1. Np2AsTe (R-3m, #166): DFT-PBE net moment 0.0 μB per atom
2. TiRhAs (Pnma, #62): DFT (r2SCAN) centre of the filled Rh d states -3.14 eV
3. TlFeS2 (I-42d, #122): DFT (r2SCAN) net moment 0.0 μB per atom
4. Li2MnSnS4 (Pc): DFT (r2SCAN) energy of formation -1.1 eV per atom
5. lithium disilicate (Li2Si2O5) (Aea2, #41): DFT (r2SCAN) calculated band gap 6.2 eV
6. MgTaO3F (Amm2, #38): hybrid DFT (HSE06) calculated band gap 4.8 eV
7. K2CaY2Se5 (P2/m, #10): r2SCAN+rVV10 net moment 0.0 μB per atom
8. carbon monofluoride (CF) (P-3m1, #164): r2SCAN+rVV10 bulk modulus 89 GPa
9. Cs3Li2Tl3Br12 (P-4m2): r2SCAN+rVV10 volume 32 Å³ per atom
10. NaLaFeO4 (P4/nmm, #129): r2SCAN+U (remark: the magnetic order is undecided) net moment 0.6 μB per atom
11. ScCrHfO5 (Cc, #9): DFT-PBE volume 12 Å³ per atom
12. Rb2CeBr6 (Fm-3m, #225): r2SCAN+rVV10 net moment 0.0 μB per atom
13. ferric oxide (Fe2O3) (Cc, #9): r2SCAN+U volume 15 Å³ per atom [measured: Fe2O3 (R-3c): volume 10.06 Å³/atom (diffraction)]
14. C2N4TeS (Cm, #8): r2SCAN+D4 net moment 0.0 μB per atom
15. potassium oxide (K2O) (I41/amd, #141): hybrid DFT (HSE06) volume 29 Å³ per atom [measured: K2O (Fm-3m): volume 22.22 Å³/atom (diffraction)]
16. LuBiO2Cl2 (P4mm, #99): DFT (r2SCAN) net moment 0.0 μB per atom